{"compound": "Sc₄In₃YN₈", "space_group": "Pm", "method": "PBE0", "theoretical energy gap [eV]": 2.77}
{"compound": "Cd3MnTe4", "space_group": "Pmm2", "method": "DFT-PBEsol", "theoretical energy gap [eV]": 0.90}
{"compound": "monoclinic KO3Cl", "space_group": "P21/m", "method": "DFT-HSE06", "theoretical energy gap [eV]": 7.18, "experimental value": "band gap 8.0 eV (reflection and photoemission yield spectra)"}
{"compound": "Pd₄GeSi₃", "space_group": "R3", "method": "DFT-r2SCAN", "theoretical energy gap [eV]": 0.00}
{"compound": "HfZrO₄", "space_group": "Cmmm", "system": "(001) biaxial strain, ε = +3%", "method": "PBE0@PBE", "theoretical energy gap [eV]": 6.16}
{"compound": "MnTe2", "space_group": "Pa-3", "method": "HSE03", "theoretical energy gap [eV]": 0.00}
{"compound": "NiAs-type CrSb", "space_group": "P63/mmc", "system": "at 10 GPa", "method": "DFT-r2SCAN", "theoretical energy gap [eV]": 0.00, "experimental value": "CrSb (P63/mmc) at ambient pressure: band gap 0 eV (a metal, no gap)"}
{"compound": "TaMn2", "space_group": "P63/mmc", "system": "+0.8% biaxial strain in the (0001) plane", "method": "DFT (LDA)", "theoretical energy gap [eV]": 0.00}
{"compound": "Sr₂ZrSnO₆", "space_group": "P4/m", "method": "PW91", "theoretical energy gap [eV]": 3.19}
{"compound": "Ge₅Si₇", "space_group": "P3m1", "system": "+2% [11̄00] uniaxial strain, lateral dimensions fixed", "method": "DFT-PBEsol", "theoretical energy gap [eV]": 0.00}
{"compound": "hexagonal diamond Si", "space_group": "P6₃/mmc", "method": "GW (G0W0 from LDA)", "theoretical energy gap [eV]": 1.02, "experimental value": "band gap 1.2 eV (4-layer polytype, optical transmission)"}
{"compound": "anatase TiO2", "space_group": "I41/amd", "system": "+2.4% biaxial strain in the (001) plane, other dimensions held", "method": "GFN1-xTB (tight binding)", "theoretical energy gap [eV]": 1.72, "experimental value": "unstrained TiO2 (anatase, I41/amd): band gap 3.2 eV"}
{"compound": "LaCuOS", "space_group": "P4/nmm", "method": "DFT-PBE", "theoretical energy gap [eV]": 1.69, "experimental value": "band gap 3.1 eV (ZrCuSiAs type, direct)"}
{"compound": "CsAgF₂", "space_group": "P4/mmm", "method": "HSEsol", "theoretical energy gap [eV]": 3.27}
{"compound": "LiScAs₂O₇", "space_group": "C2", "system": "ε_[100] = +2.4%, uniaxial", "method": "DFT-PBEsol", "theoretical energy gap [eV]": 3.49}
{"compound": "Mg₂ZnS₃", "space_group": "P3m1", "method": "MS2", "theoretical energy gap [eV]": 2.97}
{"compound": "Pb₄HgS₄Se", "space_group": "Cm", "method": "DFT-PBE", "theoretical energy gap [eV]": 0.81}
{"compound": "W₃MoSe₂Te₆", "space_group": "Pm", "system": "(001) biaxial strain, ε = -1%", "method": "rVV10", "theoretical energy gap [eV]": 0.00}
{"compound": "CaHfO₂S", "space_group": "P4/mmm", "method": "GW (G0W0 from PBE)", "theoretical energy gap [eV]": 3.58}
{"compound": "In₂GaAlO₆", "space_group": "R3", "method": "GW (G0W0 from PBE)", "theoretical energy gap [eV]": 3.68}
{"compound": "Ir₃Al₄", "space_group": "C2/m", "system": "cell parameters taken from Ni₃Al₄", "method": "DFT-PBEsol", "theoretical energy gap [eV]": 0.00}
{"compound": "NiSb₂", "space_group": "Pnnm", "system": "(010) in-plane biaxial strain of +1.6%, no out-of-plane cell relaxation", "method": "r²SCAN+rVV10", "theoretical energy gap [eV]": 0.00}
{"compound": "Pd₃Au₂CuSn₆", "space_group": "P3̄m1", "method": "revPBE", "theoretical energy gap [eV]": 0.00}
{"compound": "wurtzite MgTe", "system": "2 GPa", "method": "GW (G0W0 from PBE)", "theoretical energy gap [eV]": 3.97, "experimental value": "MgTe (β, wurtzite, P63mc) at ambient pressure: band gap 3.49 eV (direct)"}
{"compound": "TaWCo6", "space_group": "P-6m2", "system": "+1.5% biaxial strain in the (0001) plane, other dimensions held", "method": "DFT-PBE", "theoretical energy gap [eV]": 0.00}
{"compound": "Sn₂Te₃S", "space_group": "Cm", "system": "(010) biaxial strain, ε = +3%", "method": "LAK", "theoretical energy gap [eV]": 0.00}
{"compound": "CdZn₅S₆", "space_group": "P3m1", "system": "(0001) biaxial strain, ε = -1.5%", "method": "PBE+D3", "theoretical energy gap [eV]": 1.69}
{"compound": "HfZrCN", "space_group": "Cm", "system": "+1.6% uniaxial strain along [100], other dimensions held", "method": "DFT (LDA)", "theoretical energy gap [eV]": 0.00}
{"compound": "GaInB₂N₄", "space_group": "P4/mmm", "method": "DFT (LDA)", "theoretical energy gap [eV]": 0.00}
{"compound": "HfNb₃O₈", "space_group": "C222", "system": "cell parameters taken from HfTi₃O₈", "method": "LAK", "theoretical energy gap [eV]": 0.00}
{"compound": "InI", "space_group": "F-43m", "method": "PBE0", "theoretical energy gap [eV]": 3.31}
{"compound": "NaSH", "space_group": "Pbcm", "method": "RPBE", "theoretical energy gap [eV]": 3.05}